Calculated properties

TiCrAs2 (P-3m1) by DFT (r2SCAN) -> heat of formation -0.73 eV/atom
ZrMnBe (Cmcm) by DFT (r2SCAN) -> heat of formation -0.12 eV/atom
AgGaSi2P4 (I-4) by HSEsol -> heat of formation -0.26 eV/atom
CaAlGe (I4_1md) by DFT (r2SCAN) -> heat of formation -0.51 eV/atom
HoHg2 (P6/mmm) by DFT-PBEsol -> heat of formation -0.52 eV/atom
Na3La3SnGe2 (Pmc2_1) by DFT (r2SCAN) -> heat of formation -0.59 eV/atom
TmMg5Tl3 (Fmm2) by DFT (r2SCAN) -> heat of formation -0.10 eV/atom
layered LCO by r²SCAN+U -> heat of formation -1.70 eV/atom [experimental value: formation enthalpy = -679.6 kJ/mol, or -1.761 eV/atom (powder, 300 K)]
cesium zinc phosphate (CsZnPO4) (P-3) by DFT (r2SCAN) -> heat of formation -2.31 eV/atom
TlAs4O6Br (P6/mmm) by rev-vdW-DF2 -> heat of formation -1.20 eV/atom
Cs2NaFeF6 (Fm-3m) by r²SCAN+U -> heat of formation -2.96 eV/atom
Ca2AsI (R-3m) by r²SCAN+rVV10 -> heat of formation -1.65 eV/atom